Calculated properties

compound; symmetry; case; measured; theory; remark; calculated min. direct gap [eV]
MgCd₂SeTe₂ (010) surface; Cm; slab thickness = 6.7 Å; -; DFT (r2SCAN); -; 2.273
Cd₂HgZn₂S₅ (11-20) surface; R3m; slab thickness = 6.0 Å; -; HSE03; -; 2.635
BiSbS₃; P2₁/m; 2D sheet, 1-layer; -; DFT (LDA); -; 1.259
CdHgZnTe₃ (100) surface; Imm2; slab thickness = 6.7 Å; -; HSE06@PBE; -; 1.831
GaAlPSb (11-20) surface; P3m1; slab thickness = 4.1 Å; -; hybrid DFT (HSE06); -; 2.380
orpiment (arsenic trisulfide); -; 2D sheet, 2-layer stack; bulk As2S3 (phase not stated): smallest direct gap 2.9 eV (single crystal, 10 K, strong direct-transition edge, optical absorption); HSE06@PBE; -; 3.110
CsRbSnF₆ (11-20) surface; P3m1; slab thickness = 9.3 Å; -; hybrid DFT (HSE06); -; 7.343
β-gallium oxide; C2/m; -; smallest direct gap 4.76 eV (β, monoclinic); PBE0@PBE; -; 4.384
ordered GaSe₀.₂₅S₀.₇₅; Cm; 2D sheet, 3-layer stack; -; PBE+D3(BJ); -; 1.547
ordered Sn₀.₂₅Ge₀.₇₅ (11-20) surface; R3m; d_slab = 8.5 Å, hydrogen termination; -; DFT (r2SCAN); -; 0.979
Ga₃P₂As; P3m1; -; -; DFT-PBEsol; -; 1.188
InAlN2; Pna21; -; Al0.5In0.5N (alloy, wurtzite, P63mc): optical gap 2.56 eV (film, sputtered on sapphire, degenerate n-type 10^20-10^21 cm-3, Burstein-Moss shifted); HSE06@PBE; -; 2.591
ScLuO₃ (001) surface; C2/m; slab thickness = 17.6 Å; -; DFT-PBE; -; 3.950
3C-silicon carbide (110) surface; F-43m; d_slab = 15.4 Å, hydrogen termination; bulk SiC (3C, F-43m): smallest direct gap 5.8 eV (X5v-X1c critical point transition, assigned with band calculation, reflectivity); GLLB-SC; -; 2.975
thallium hexachlorostannate (Tl₂SnCl₆); Fm-3m; (111)-oriented surface, slab thickness = 5.9 Å; -; HSE06@PBE; -; 4.092
α-molybdenum trioxide; -; -; MoO3 (orthorhombic alpha-MoO3, Pnma): smallest direct gap 3.2 eV (nanostructure, diffuse reflectance spectroscopy); DFT-PBEsol; -; 2.547
calcium selenite (CaSeO₃); Pnma; (110)-oriented surface, slab thickness = 5.2 Å; -; HSE06@PBE; -; 6.119
CaHfO₂F₂; R3m; -; -; DFT-PBE; -; 4.702
stishovite (silica); -; (110)-oriented surface, slab thickness = 5.9 Å; bulk SiO2 (P42/mnm): optical gap 8.75 eV (single crystal, 290 K, optical absorption threshold); HSE06@PBE; -; 6.158
PbMgSeTe (11-20) surface; R3m; slab thickness = 4.3 Å; -; hybrid DFT (HSE06); -; 2.884
HgCd₂S₂Se (11-20) surface; P3m1; slab thickness = 6.3 Å; -; DFT-PBEsol; -; 1.322
PbSnO₂; Imma; 2D sheet, 1-layer; -; SCAN; -; 3.015
PbSnS₂; R-3m; -; -; hybrid DFT (HSE06); -; 0.376
chalcopyrite zinc germanium arsenide (110) surface; -; slab thickness = 6.1 Å; bulk ZnGeAs2 (chalcopyrite, I-42d): band gap 1.15 eV (at Γ); DFT-PBEsol; doubtful: the gap is so narrow that the bands may be crossed or inverted; 0.397